DFT results

Y2GeO5 (C2/c) was studied in HSE06@PBE, where its calculated Eg (direct) equals 5.912 eV. Mo4S5Se3 (Cm) (-2.4% biaxial strain in the (100) plane) was studied in GFN1-xTB (tight binding) (remark: doubtful: it relaxed to a cell whose proportions differ from the given one's by over 8%), where its reciprocal of the direction-averaged inverse hole effective mass equals 1.274 m₀, its strain energy per atom equals 12.06 meV/atom and its average in-plane stress (tensile positive) equals -4.495 GPa. MgB2H8 (P42nm) (-1% biaxial strain in the (100) plane) was studied in DFT (r2SCAN), where its CBM effective mass equals 0.59 m₀. Ni2Al3 (P-3m1) (lattice parameters set to Pt2Al3 values) was studied in DFT (PBE), where its ρλ product along [001] equals 19.79 10⁻¹⁶ Ω m². An isolated sheet of Ti3SSe5 was studied in DFT-LDA, where its E_vac − EF equals 5.59 eV. AgSbS2 (R3m) was studied in DFT (PBEsol), where its calculated Eg (direct) equals 1.455 eV. As measured, AgSbS2 (miargyrite, monoclinic, Cc) has a band gap of 1.72 eV (powder, diffuse reflectance spectroscopy). Within DFT (PBE), WO3 (Pm-3m) (-3% uniaxial strain along [001]) (remark: doubtful) is found to have a reciprocal of the direction-averaged inverse hole effective mass of 1.715 m₀. Within PBE0@PBE, K2Ca2AsBi (P4mm) (on the lattice of K2Ca2AsSb) is found to have a calculated VBM–CBM gap of 2.18 eV. TaVCN (P-6) (lattice parameters set to TaNbCN values) was studied in DFT (r2SCAN), where its average DOS within approximately ±0.4 eV of the Fermi level equals 0.402 states/eV per atom. ordered Zn2Sn0.5Si0.5O4 (I-4) was studied in rigid-ion Morse (force field), where its lowest zone-center optical phonon frequency (negative if imaginary) equals 95.29 cm^-1. MnMg2S3 (I-4m2) was studied in DFT (PBEsol), where its volume equals 21.5 Å3/atom. An isolated sheet of BiSb5Se3Te6 (uniaxial strain εxx = +0.75%, x ∥ shortest lattice vector) was studied in CHGNet 0.3.0 (machine-learned potential), where its strain energy per atom equals 0.056 meV/atom and its uniaxial membrane stress (negative in compression) equals 0.086 N/m.